compound & symmetry & system & theory & theoretical smallest direct gap [eV] & observed \\
\hline
CdK2SiSe4(100) slab & No. 82 & 7.5 Å thick film & LDA & 1.435 & - \\
tetragonal ZrOS & P4/nmm & (101) surface, 9.3 Å film & r2SCAN & 1.662 & - \\
Zn3STe2(11-20) slab & No. 156 & 4.1 Å thick film & HSE06@PBE & 3.473 & - \\
Be4CdS3Se2(11-20) slab & No. 160 & 7.2 Å thick film & HSE06 & 3.736 & - \\
PbO & Pmn21 & sheet, 1 layer & LDA (VWN) & 2.313 & bulk PbO (P4/nmm): smallest direct gap 2.84 eV (300 K, optical absorption) \\
ZnCd2SeTe2(11-20) slab & No. 156 & 6.6 Å thick film & HSE06@PBE & 2.253 & - \\
W3S4Se2 & No. 8 & two-dimensional crystal, 1 monolayer & HSE06@PBE & 2.437 & - \\
GaInN2(110) slab & No. 122 & 5.1 Å thick film & PBE & 0.685 & In0.5Ga0.5N (alloy, wurtzite, P63mc): band gap 1.75 eV (film, 295 K, optical absorption) \\
chalcopyrite MgSiAs2(110) slab & - & 12.6 Å thick film & r2SCAN & 1.195 & bulk MgSiAs2 (I-42d): optical gap 1.83 eV (at an unstated temperature) \\
In2SeS & P-3m1 & sheet, 2 layers & HSEsol & 2.031 & - \\
Cd5STe4 & R3m & - & PBE & 0.363 & - \\
Ca2NH(10-10) slab & No. 164 & 9.0 Å thick film & HSE06@PBE & 2.270 & - \\
hexagonal-diamond Ge & P63/mmc & (11-20) surface, 10.0 Å film, hydrogen-capped & HSEsol & 1.888 & - \\
GeSi3O8 & Immm & - & HSE06@PBE & 5.504 & - \\
rutile HfO2(001) slab & - & 14.6 Å thick film & vdW-DF-C09 & 3.512 & bulk HfO2 (monoclinic, P21/c): smallest direct gap 5.61 eV (powder, 300 K, diffuse reflectance) \\
Si2GeSn(11-20) slab & No. 160 & slab thickness 4.1 Å, H-passivated & PBE & 1.973 & - \\
Sn2ZnO5(001) slab & No. 63 & 15.4 Å thick film & PBEsol & 0.871 & - \\
InGaS2 & P63mc & sheet, 2 layers & WC & 1.432 & - \\
InCu2AlO4(11-20) slab & No. 164 & 4.7 Å thick film & HSEsol & 1.486 & - \\
2H-WS2 & No. 194 & two-dimensional crystal, 2 monolayers & HSE06@PBE & 2.380 & bulk WS2 (P63/mmc): smallest direct gap 1.98 eV (300 K, A exciton transition energy, exciton binding not added) \\
Ga2GeSiO7 & No. 8 & - & HSE06@PBE & 4.924 & - \\
chalcopyrite GaAgSe2(110) slab & No. 122 & 6.3 Å thick film & HSE06@PBE & 2.449 & bulk GaAgSe2 (I-42d): band gap 1.81 eV (298 K, direct) \\
SnPbI6 & No. 146 & two-dimensional crystal, 1 monolayer & PBE+D3(BJ) & 0.898 & - \\
Sn3S5Se & No. 146 & two-dimensional crystal, 1 monolayer & PBE & 1.689 & - \\